Calculated properties

At the HSE06@PBE level, the point defect Ga_In (7-fold site) in SnIn2Cd3O8 (space group P1) (1 in 4) shows a theoretical widest gap near the Fermi level of 1.558 eV and a theoretical gap between filled and empty levels of 1.558 eV. At the mBJ level, In substituting for Cd (site 1 of 5) in Cd5HgS6 (space group Pm) (1 in 10) shows a theoretical widest gap near the Fermi level of 1.807 eV and a theoretical gap between filled and empty levels of 0.000 eV. According to HSE06@PBE, the point defect Al_Ga^0 (site 3 of 3) in AlGa3O6 (space group Cm) (30-atom cell) has a theoretical widest gap near the Fermi level of 4.328 eV and a theoretical gap between filled and empty levels of 4.328 eV. In the lab, Al0.5Ga1.5O3 (alloy, monoclinic beta, C2/m) shows a band gap of 5.15 eV (film, XPS energy loss onset). According to GGA-PBE, the point defect V_Ga^0 (next to 2 As and 2 P) in Ga3As2P (space group I-4m2) (30-atom cell) has a theoretical widest gap near the Fermi level of 0.610 eV and a theoretical gap between filled and empty levels of 0.000 eV. At the HSE06@PBE level, MoW3S6Se2 (space group P3m1) shows a theoretical widest gap near the Fermi level of 1.237 eV and a theoretical gap between filled and empty levels of 1.237 eV. According to GGA-PBEsol, Ti3PbO8 (space group Cmmm) has a theoretical widest gap near the Fermi level of 0.944 eV and a theoretical gap between filled and empty levels of 0.944 eV. At the GGA-PBEsol level, the point defect As_P^0 (site 3 of 3) in Al5GaP3As3 (space group P3m1) (48-atom cell) shows a theoretical widest gap near the Fermi level of 1.173 eV and a theoretical gap between filled and empty levels of 1.173 eV. At the r2SCANh level, the point defect Li_Ge in GeBi2Se4 (space group R3m) (1 in 4) shows a theoretical widest gap near the Fermi level of 0.383 eV and a theoretical gap between filled and empty levels of 0.000 eV. At the PBE+D3 level, the point defect S_Zn^0 (site 5 of 6) in Zn3S2Se (space group P3m1) (36-atom cell) shows a theoretical widest gap near the Fermi level of 1.190 eV and a theoretical gap between filled and empty levels of 1.190 eV. At the HSE06@PBE level, the point defect In_Al^0 (site 2 of 3) in Al3InO6 (space group R3) (40-atom cell) shows a theoretical widest gap near the Fermi level of 5.239 eV and a theoretical gap between filled and empty levels of 5.239 eV. At the HSE06@PBE level, the point defect V_Si^0 (site 1 of 3) in silica (space group C2) (24-atom cell) shows a theoretical widest gap near the Fermi level of 3.886 eV, a theoretical gap between filled and empty levels of 1.584 eV, a net spin moment of the cell of 2 μB and a largest spin moment on one atom of 0.448 μB. When undoped SiO2 (amorphous, fused silica) is measured, the band gap is 9.0 eV (298 K). According to PBE+D3, a neutral O vacancy (site 1 of 3) in GeSi2O6 (space group C2) (36-atom cell) has a theoretical widest gap near the Fermi level of 4.504 eV and a theoretical gap between filled and empty levels of 4.504 eV. According to revTPSS, cubic barium zirconate has a theoretical widest gap near the Fermi level of 3.269 eV and a theoretical gap between filled and empty levels of 3.269 eV. Measurements on BaZrO3 (Pm-3m) find a band gap of 4.93 eV (powder, diffuse reflectance). At the GGA-PBE level, the point defect V_Pb^0 (5-fold site) in Pb2GeS4 (space group P2_1/c) (28-atom cell) (remark: doubtful: the moment doesn't fit the electron count, so bands are partly filled on this k-mesh) shows a theoretical widest gap near the Fermi level of 1.915 eV and a theoretical gap between filled and empty levels of 0.000 eV. Experimentally, undoped Pb2GeS4 (α, monoclinic, P21/c) has a band gap of 2.29 eV. At the r2SCANh level, BiSbSeTe2 (space group Cm) shows a theoretical widest gap near the Fermi level of 0.615 eV and a theoretical gap between filled and empty levels of 0.615 eV. According to PBE0, Li4Co3OF8 (space group Cm) has a theoretical widest gap near the Fermi level of 4.430 eV, a theoretical gap between filled and empty levels of 4.430 eV and a largest spin moment on one atom of 2.659 μB. According to GGA-PBEsol, the point defect S_N (site 5 of 8) in SnGe4SiN8 (space group Pm) (6.25% S) has a theoretical widest gap near the Fermi level of 1.458 eV and a theoretical gap between filled and empty levels of 0.000 eV. According to r2SCAN meta-GGA, the point defect V_O^0 (site 4 of 4) in Ti3GeO8 (space group P2/m) (48-atom cell) has a theoretical widest gap near the Fermi level of 2.104 eV and a theoretical gap between filled and empty levels of 0.154 eV. At the HSE06@PBE level, a two-dimensional crystal of cadmium iodide (under +2.25% of biaxial strain in its plane) shows a theoretical widest gap near the Fermi level of 3.465 eV and a theoretical gap between filled and empty levels of 3.465 eV. According to r2SCAN+D3(BJ), a neutral Ti-on-Hf antisite in Hf2TiS6 (space group C2/m) (27-atom cell) has a theoretical widest gap near the Fermi level of 0.685 eV and a theoretical gap between filled and empty levels of 0.685 eV. At the PBEsol+D3(BJ) level, AlIn2P3 (space group P3m1) shows a theoretical widest gap near the Fermi level of 0.975 eV and a theoretical gap between filled and empty levels of 0.975 eV. According to PBE0@PBE, a neutral O interstitial in GeS2 (space group P42/nmc) (24-atom cell) has a theoretical widest gap near the Fermi level of 2.718 eV and a theoretical gap between filled and empty levels of 2.718 eV. Experiment gives undoped GeS2 (amorphous) an optical gap of 3.07 eV (298 K, Tauc gap). According to r2SCAN meta-GGA, the point defect As_Se (site 2 of 5) in Zn4CdSe5 (space group R3m) (6.67% As) has a theoretical widest gap near the Fermi level of 1.222 eV and a theoretical gap between filled and empty levels of 0.000 eV. In the lab, Cd0.2Zn0.8Se (alloy, zincblende, F-43m) shows a band gap of 2.37 eV (film, 300 K, spectroscopic ellipsometry). According to GGA-PBEsol, the point defect Ti_Hf in hafnium oxide (space group Pca2_1) (1 in 8) has a theoretical widest gap near the Fermi level of 3.043 eV and a theoretical gap between filled and empty levels of 3.043 eV. Experimentally, undoped HfO2 (monoclinic, P21/c) has a band gap of 5.7 eV. At the r2SCAN meta-GGA level, a neutral Sc vacancy (site 1 of 2) in Sc2InGaO6 (space group R3) (40-atom cell) shows a theoretical widest gap near the Fermi level of 2.871 eV and a theoretical gap between filled and empty levels of 0.687 eV. According to mBJ, the point defect Ga_Mg in Ni2MgO4 (space group I4_1/a) (1 in 4) has a theoretical widest gap near the Fermi level of 1.639 eV and a theoretical gap between filled and empty levels of 0.000 eV. At the optB88-vdW level, cubic boron arsenide shows a theoretical widest gap near the Fermi level of 1.267 eV and a theoretical gap between filled and empty levels of 1.267 eV. As measured, it has a band gap of 1.82 eV (zincblende). At the PBEsol0 level, Si6CN7 (space group P1) (middle pair) shows a theoretical widest gap near the Fermi level of 2.679 eV, a theoretical gap between filled and empty levels of 2.429 eV and a largest spin moment on one atom of 0.388 μB. According to HSE06 hybrid DFT, ZrHfGe2O8 (space group I-4) has a theoretical widest gap near the Fermi level of 5.913 eV and a theoretical gap between filled and empty levels of 5.913 eV. According to GGA-PBE, C substituting for N in gamma-Ge3N4 (space group Fd-3m) (12.5% C) has a theoretical widest gap near the Fermi level of 0.807 eV and a theoretical gap between filled and empty levels of 0.000 eV. According to HSE06@PBE, Ga3InGeO8 (space group P1) has a theoretical widest gap near the Fermi level of 3.633 eV and a theoretical gap between filled and empty levels of 3.633 eV. According to GGA-PBEsol, Zn3MgO4 (space group P3m1) has a theoretical widest gap near the Fermi level of 1.106 eV and a theoretical gap between filled and empty levels of 1.106 eV. Measurements on Zn3MgO4 (alloy, P63mc) find a band gap of 3.83 eV (film, optical absorption).